Computed values

ordered AlSeBr₀.₂₅Cl₀.₂₅I₀.₅ (space group P1, no. 1) | rVV10 | volume 30 Å³/atom
ordered In₀.₈Al₀.₂P₀.₂Sb₀.₈ (space group R3m, no. 160) | r2SCAN+SOC | volume 32 Å³/atom
CuGa₅Y (space group P4/mmm, no. 123) | r2SCAN+rVV10+SOC | volume 18 Å³/atom
Lu2S3 (space group R-3) | WC | volume 24 Å³/atom
ordered Ba₀.₂₅Sr₀.₇₅CaSn (space group Pm, no. 6) | DFT-r2SCAN | volume 36 Å³/atom
ordered TaGe₀.₂₅Si₁.₇₅ (space group P4mm, no. 99) | HSE12s+SOC | volume 15 Å³/atom
ordered WTiSi₁.₅Ge₀.₅ (space group Pm, no. 6) | PET-OMAD-S (machine-learned potential) | volume 15 Å³/atom
AuCs (space group Fm3̄m, no. 225) | DFT-HSE06 | volume 52 Å³/atom; vs experiment: AuCs (Pm-3m): volume 38.60 Å³/atom (293 K, diffraction)
CaAu3B (space group P4mm) | DFT-r2SCAN | volume 18 Å³/atom
AsAuSi (space group R3m, no. 160), uniaxial strain ∥ [112̄0]: -3% | DFT-r2SCAN | volume 22 Å³/atom
MgPt₂SrZr (space group I4̄m2, no. 119) | PET-OMat-S (machine-learned potential) | volume 23 Å³/atom
CoFePd₄Ta₂ (space group Cmmm, no. 65) | DFT-HSE06 | volume 15 Å³/atom
Ba₂MgO₆Se (space group Fm3̄m, no. 225) | GAM | volume 13 Å³/atom
BiBr₆CsLi₂ (space group R3̄, no. 148) | PET-MAD-S 1.6 (machine-learned potential) | volume 37 Å³/atom
Br₃CaK (space group Cmcm, no. 63) | PET-OMat-S (machine-learned potential) | volume 34 Å³/atom
ordered In₀.₂Al₀.₈P₀.₈Sb₀.₂ (space group R3m, no. 160), uniaxial strain ∥ [112̄0]: +3% | DFT-r2SCAN | volume 23 Å³/atom